Computed values

| Compound | Space group | Case | Method | Remark | Result | measured |
|---|---|---|---|---|---|---|
| Th2S3-type Ti2O3 | - | Pb_Ti defect (site 2 of 2), substituted fraction x = 1/16 | r2SCAN | - | calculated highest occupied to lowest unoccupied eigenvalue gap 0.020 eV | - |
| Ta4C2SbAs | P-6m2, hexagonal | Ge_As defect, substituted fraction x = 1/4 | rMS-RPBEl | - | near-Fermi-level density of states (DOS, window half-width ≈ 0.4 eV) 0.366 states/eV per atom | - |
| ZrHf2N2 | R3m, rhombohedral | C_N defect (next to 3 Hf and 3 Zr), substituted fraction x = 1/14 | PET-MAD-S 1.6 (machine-learned potential) | - | substitutional energy 1.47 eV | - |
| BaMg2S3 | Immm | Se substituting for S (6-fold site), 1 in 27 | PET-OMAD-S+D3(BJ) (machine-learned potential) | - | substitutional energy 0.57 eV | - |
| MgAu2Pd3 | Cmmm, orthorhombic | - | EAM (force field) | doubtful: it relaxed to a cell whose proportions differ from the given one's by over 8% | bulk modulus B 137 GPa | - |
| VCoO4(100) | C2/m, monoclinic | slab thickness = 5.5 Å | HSE06 | - | ionisation energy 9.23 eV | - |
| ordered InSe0.75S0.25 | Pm, monoclinic | two-dimensional (2D) nanosheet, 2 monolayers | HSE06+D3 | - | cleaving energy 0.19 J/m² | - |
| MoSeTe | Imm2, orthorhombic | S_Se defect (site 2 of 2), substituted fraction x = 1/8 | HSE06 | - | calculated largest Eg near the Fermi energy 1.167 eV; calculated highest occupied to lowest unoccupied eigenvalue gap 1.167 eV | - |
| PdSe6I2 | P-1, triclinic | - | HSE06+D3 | - | V/N 30.0 A^3/atom | - |
| Pt3Cu4 | I4/mmm | - | r2SCAN+SOC | - | near-Fermi-level density of states (DOS, window half-width ≈ 0.2 eV) 0.534 states/eV per atom | - |
| ordered Hg0.25Zn0.75Se0.25Te0.75 | Amm2, orthorhombic | - | r2SCAN+D3(BJ)-ATM | - | calculated largest Eg near the Fermi energy 0.492 eV; calculated highest occupied to lowest unoccupied eigenvalue gap 0.492 eV | - |
| A15 PdV3 | - | Zn_V defect, doped with 16.7% zinc | r2SCAN | - | near-Fermi-level density of states (DOS, window half-width ≈ 0.4 eV) 0.992 states/eV per atom | - |
| Ta2ZnO6 | Imm2, orthorhombic | - | MACE-MPA-0 (machine-learned potential) | - | V/N 12.5 A^3/atom | Ta2ZnO6 (Pbcn): volume = 11.32 Å³/atom (diffraction) |
| MgMnCu2S4 | I-42m | Ag substituting for Cu, 1 in 8 | HSE06 | - | net spin magnetisation per cell 12 μ_B; maximum spin magnetic moment on a single atom 3.712 μ_B | - |
| CoPt5 | P-62m | (10-10) surface, 4.1 Å film | PBEsol | - | net spin moment 0.74 μ_B/atom | - |
| TaMoN | P4/nmm | - | PBEsol+SOC | - | near-Fermi-level density of states (DOS, window half-width ≈ 0.4 eV) 0.280 states/eV per atom | - |
| Ru2GdB2 | Fddd, orthorhombic | - | PBEsol | - | net spin moment 1.40 μ_B/atom | - |
| RhCoCu2Al6 | P3m1 | - | r2SCAN | - | ΔEf -0.47 eV atom⁻¹ | - |
| W2VB2 | P4/mbm, tetragonal | Hf_V defect, substituted fraction x = 1/6 | optB88-vdW | doubtful: it includes the strain energy of another functional's geometry | substitutional energy 1.23 eV | - |
| WMoS3Se | Pmc21 | sheet, 3 layers | LDA | doubtful | CBM depth below vacuum 5.01 eV | - |
| Al2S2Se | C2/m, monoclinic | two-dimensional (2D) nanosheet, layer count 1 | rVV10 | doubtful | CBM depth below vacuum 3.48 eV | - |
| NbSi2C3(010) | Imm2, orthorhombic | slab thickness = 9.7 Å | HSE06 | doubtful: it includes the strain energy of another functional's geometry | surface energy per unit area 1.78 J/m² | - |
| Ga2NAs | R3m, rhombohedral | S_N defect, substituted fraction x = 1/7 | optB88-vdW | - | near-Fermi-level density of states (DOS, window half-width ≈ 0.4 eV) 0.120 states/eV per atom | - |
| Ag2GeSbS4 | Pmn2_1, orthorhombic | - | PET-OMAD-S (machine-learned potential) | - | G_VRH 13.15 GPa; aggregate Young's modulus Y (VRH) 35.82 GPa; isotropic Poisson ratio (VRH) 0.362; longitudinal wave speed cL in a polycrystal 3.464 km/s; speed of sound (shear waves, polycrystal) 1.613 km/s; θD from the mean sound velocity 192.7 K | - |
| Al3Ta2Hf4C3 | C2/c, monoclinic | Al_Ta^{0} defect, 24-atom supercell, elemental reference states | r2SCAN | - | defect formation enthalpy ΔHf 1.89 eV | - |
| CoPd2Al3 | P4/mmm | (101) surface, 11.1 Å film | TM | doubtful | E_vac − EF 4.33 eV | - |
| NbS2 | Cm, monoclinic | - | rVV10 | - | near-Fermi-level density of states (DOS, window half-width ≈ 0.4 eV) 0.735 states/eV per atom; G_VRH 25.10 GPa; aggregate Young's modulus Y (VRH) 64.80 GPa; isotropic Poisson ratio (VRH) 0.291 | - |
| AuCsSe2S | C2/c, monoclinic | - | SCAN+rVV10 | - | calculated largest Eg near the Fermi energy 1.919 eV; calculated highest occupied to lowest unoccupied eigenvalue gap 1.919 eV | - |
| Sn3InAu6 | Cmc2_1, orthorhombic | - | PBEsol | - | V/N 20.6 A^3/atom | - |
| Hf3Ni2Si4 | C2/m | Ge substituting for Si (3-fold site), 1 in 12 | PBEsol | - | near-Fermi-level density of states (DOS, window half-width ≈ 0.4 eV) 0.372 states/eV per atom | - |
| Ti2HfO6 | P1, triclinic | Vac_O^{0} defect (site 3 of 6), calculated in a cell of 36 atoms | TASK | - | net spin magnetisation per cell 2 μ_B; maximum spin magnetic moment on a single atom 0.774 μ_B | - |
| TaNbNi | Fddd | (100) surface, 6.3 Å film | r2SCAN | - | E_vac − EF 4.33 eV | - |